crystal, symmetry, system, lab value, theory, remark, result
BiSbS3, -, "two-dimensional (2D) nanosheet, strained +6% along both in-plane axes", -, PBEsol+D3(BJ), -, calculated direct band gap 1.022 eV
HfTiNbN3, "I4mm, No. 107", -, -, LAK, -, N(E) within ~0.2 eV of EF 0.340 states/eV per atom
ordered Hf0.5Zr0.5Se2, "P2_1/m, No. 11", -, -, vdW-DF-cx, -, calculated direct band gap 0.644 eV
VOS, Pmn21, -, -, DFT (PBEsol), -, net magnetic moment μ 0.24 μB per atom
SiH, "P-3m1, No. 164", -, -, GLLB-SC, -, calculated direct band gap 3.334 eV
ordered AlP0.5As0.5, "Pm, No. 6", -, -, PET-OMat-S+D3(BJ) (machine-learned potential), -, lowest zone-centre optic mode frequency (negative when imaginary) 65.45 1/cm
ordered W0.5Mo0.5Te2, "P2_1/m, No. 11", -, -, PBE+D3(BJ), -, minimum distance from Mo to its nearest neighbors 2.702 Å; largest Mo–ligand distance in the first coordination shell 2.874 Å
InGa2N2Bi, "P3m1, No. 156", -, -, DFT (PBEsol), -, ρ 7.481 g/cm^3; average nearest-neighbor distance ⟨dNN⟩ 2.134 Å; unit-cell edge length a 3.315 Å; c 11.46 Å; mean distance d_avg of the 4 nearest atoms from the N site 2.031 Å
SrMnSi2O7, "Cmcm, No. 63", -, -, PBE+U, -, maximum spin magnetic moment on a single atom 2.780 μ_B
elpasolite Cs2NaLaCl6, Fm-3m, -, "a = 10.992 Å (elpasolite (cubic K2NaAlF6 type), powder X-ray diffraction); Cs2NaLaCl6 (elpasolite, Fm-3m): density 3.26 g/cm³ (single crystal, Ce-doped)", DFT (PBEsol), -, ρ 3.280 g/cm^3; average nearest-neighbor distance ⟨dNN⟩ 2.946 Å; unit-cell edge length a 10.91 Å; mean distance d_avg of the 6 nearest atoms from the La site 2.736 Å
ZnSe, -, -, "band gap 2.7 eV (zincblende, 298 K)", DFT (PBE), -, calculated energy band gap 1.12 eV
ordered W0.875Mo0.125, "P-4m2, No. 115", -, -, PBEsol+SOC, doubtful, N(E) within ~0.2 eV of EF 0.381 states/eV per atom
diamond cubic Si, Fd-3m, -, "melting point 1414 °C (single crystal, approximate)", DFT (r2SCAN), -, melting point 1811 K
CoNiF4, "Cmmm, No. 65", -, -, DFT (PBE), -, volume 11.8 A^3/atom
wurtzite SiC, -, B4-type starting model, "SiC (F-43m): formation enthalpy -73.1 kJ/mol (give or take 0.033, at 298 K)", LAK, doubtful: it includes the strain energy of another functional's geometry, formation energy from the elements -0.30 eV/atom
Ba2ZrTiO6, P4mm, -, -, DFT (PBEsol), -, volume 13.8 A^3/atom
ZrTiTa2Si2, "Amm2, No. 38", under 12 GPa, -, DFT (r2SCAN), -, largest Si–ligand distance in the first coordination shell 2.895 Å; relative volume variation -6.727 %
La2CrMnS6, Fm-3m, on the lattice of La2TiMnS6, -, DFT-LDA, -, net magnetic moment μ 0.69 μB per atom
GeSe, -, two-dimensional (2D) nanosheet, -, DFT (PBEsol), -, average nearest-neighbor distance ⟨dNN⟩ 2.511 Å; thickness between the outermost atoms 2.656 Å; unit-cell edge length a 3.934 Å; unit-cell parameter b 4.066 Å; mean distance d_avg of the 5 nearest atoms from the Ge site 2.773 Å
La2MoFeSn2, "P-4m2, No. 115", -, -, DFT (PBE), -, net magnetic moment μ 0.35 μB per atom
PdNi3Si4, Pm, -, -, DFT-LDA, -, volume 12.3 A^3/atom
YGaO3, "C2/m, No. 12", -, -, DFT (PBEsol), -, me* 0.40 m_0
MoSeTe, -, "two-dimensional (2D) nanosheet, strained +2.4% along both in-plane axes", -, DFT (r2SCAN), doubtful, hole conductivity effective mass (directional harmonic mean) 0.564 m_0
ZnMn2Te4, "Fd-3m, No. 227", +1.6% (110) biaxial strain, -, DFT (PBE), -, net magnetic moment μ 1.12 μB per atom
ZrVSi2, Pmc21, on the lattice of ZrTiSi2, -, DFT (PBE), -, calculated energy band gap 0.00 eV
GeTi3O8, "P312, No. 149", -, -, GFN1-xTB (tight binding), -, hole conductivity effective mass (directional harmonic mean) 2.280 m_0
Hg5S3SeTe, "Imm2, No. 44", -, -, rSCAN, -, formation energy from the elements -0.20 eV/atom
MgZn2O3, P3m1, "-3% uniaxial strain along [1-100], other dimensions held", -, DFT (PBEsol), -, hole conductivity effective mass (directional harmonic mean) 0.820 m_0; E(ε) − E(0) 7.199 meV per atom; uniaxial tensile stress (negative in compression) -6.159 GPa
Sr2HfTiO6, "P4/m, No. 83", -1.5% (001) biaxial strain, -, DFT (PBE), -, unit-cell edge length a 5.582 Å; c 4.126 Å; ρ 6.427 g/cm^3; average nearest-neighbor distance ⟨dNN⟩ 2.119 Å; minimum distance from Hf to its nearest neighbors 2.056 Å; largest Hf–ligand distance in the first coordination shell 2.063 Å
BeBrCl, "Ima2, No. 46", -, -, PBE+D3(BJ), -, calculated direct band gap 5.835 eV
CoPtPdMn, "Pmmm, No. 47", -, -, DFT (PBE), -, unit-cell edge length a 3.750 Å; unit-cell parameter b 3.843 Å; c 3.861 Å; ρ 12.39 g/cm^3; average nearest-neighbor distance ⟨dNN⟩ 2.685 Å; minimum distance from Co to its nearest neighbors 2.685 Å
AlFeP2S6, -, "two-dimensional (2D) nanosheet, uniaxially strained by -1.2% along a shortest lattice vector", -, DFT (PBEsol), -, "maximum spin magnetic moment on a single atom 2.647 μ_B; E(ε) − E(0) 1.151 meV per atom; in-plane uniaxial stress (+ tensile, − compressive) -0.955 N/m"